Within HSE06, SnCs3PS7 [P-1, No. 2] is found to have a theoretical smallest direct band-gap energy Eg,dir of 3.25 eV, a theoretical Eg (with SOC) of 3.16 eV and a theoretical direct gap Eg,dir with spin-orbit coupling included of 3.25 eV.

Within HSE06, C17H19ClN2O3 [C2, No. 5] is found to have a theoretical smallest direct band-gap energy Eg,dir of 3.92 eV and a theoretical Eg (with SOC) of 3.84 eV.

CeBrCl2 [P21/m, No. 11] was studied in HSE06, where its theoretical smallest direct band-gap energy Eg,dir equals 4.62 eV.

Na2SO3 [P-3, No. 147] was studied in HSE06, where its theoretical smallest direct band-gap energy Eg,dir equals 6.73 eV and its theoretical Eg (with SOC) equals 6.44 eV.

triclinic MoZnO4 was studied in HSE06, where its theoretical smallest direct band-gap energy Eg,dir equals 5.17 eV and its theoretical Eg (with SOC) equals 5.10 eV. As measured, MoZnO4 (P-1) has an optical gap of 3.96 eV (roughly, as the cut-off of a 2 mm thickness, at an unstated temperature, by optical transmission, on a single crystal).

Within HSE06, Ac2CeCaP4 [P2/m, No. 10] is found to have a theoretical smallest direct band-gap energy Eg,dir of 0.41 eV, a theoretical Eg (with SOC) of 0.34 eV and a theoretical direct gap Eg,dir with spin-orbit coupling included of 0.34 eV.

Within HSE06, hübnerite (WMnO4) is found to have a theoretical smallest direct band-gap energy Eg,dir of 3.47 eV and a theoretical Eg (with SOC) of 3.33 eV.

Within HSE06, AgInBr4 [P-42c] is found to have a theoretical smallest direct band-gap energy Eg,dir of 3.31 eV and a theoretical Eg (with SOC) of 3.22 eV.

Within HSE06, Ra2ZnAs2 [Ibam] is found to have a theoretical smallest direct band-gap energy Eg,dir of 1.41 eV, a theoretical Eg (with SOC) of 1.24 eV and a theoretical direct gap Eg,dir with spin-orbit coupling included of 1.24 eV.

Within HSE06, CuPH2Se4 [P1] is found to have a theoretical smallest direct band-gap energy Eg,dir of 2.33 eV and a theoretical Eg (with SOC) of 2.16 eV.

Within HSE06, SnTl2S3 [C2/m, No. 12] is found to have a theoretical smallest direct band-gap energy Eg,dir of 1.48 eV, a theoretical Eg (with SOC) of 1.16 eV and a theoretical direct gap Eg,dir with spin-orbit coupling included of 1.45 eV. As measured, it has a band gap of 1.44 eV (monoclinic).

C14H12F3NO4 [P-1, No. 2] was studied in r2SCAN+rVV10, where its theoretical smallest direct band-gap energy Eg,dir equals 2.56 eV.